[PET-OMAD-S (machine-learned potential)] tetragonal Ga₂CuIr (No. 123): lowest zone-center optical phonon frequency (negative if imaginary) = 96.43 cm⁻¹
[PBE] hexagonal close-packed lutetium, +1% isotropic strain within the (0001) plane: lowest zone-center optical phonon frequency (negative if imaginary) = 70.06 cm⁻¹
[PET-MAD-S 1.6 (machine-learned potential)] NaCl-type hafnium monocarbide, under +4.5% shear between [001] and [110]: lowest zone-center optical phonon frequency (negative if imaginary) = 404.3 cm⁻¹
[r2SCAN] tetragonal PtRuZrSi₂ (No. 119): lowest zone-center optical phonon frequency (negative if imaginary) = 105.9 cm⁻¹
[r2SCAN] α-diplatinum silicide: lowest zone-center optical phonon frequency (negative if imaginary) = 136.4 cm⁻¹
[PET-OMAD-S (machine-learned potential)] hexagonal AlSc₂ (No. 194): lowest zone-center optical phonon frequency (negative if imaginary) = 82.02 cm⁻¹
[PBEsol] cubic lanthanum dihydride, +3% isotropic strain within the (001) plane: lowest zone-center optical phonon frequency (negative if imaginary) = 805.6 cm⁻¹, e-ph resistivity at 300 K (I ∥ ab) = 18.64 μΩ cm, phonon contribution to the c-axis resistivity at 300 K = 15.29 μΩ cm, electron-phonon coupling parameter = 0.201, electron mean free path λ (300 K) = 10.01 nm [expt.: unstrained LaH2 (Fm-3m): resistivity 30 μΩ cm (295 K)]
[PBEsol] VZr2N3 (P-3m1) (remark: doubtful): lowest zone-center optical phonon frequency (negative if imaginary) = 151.4 cm⁻¹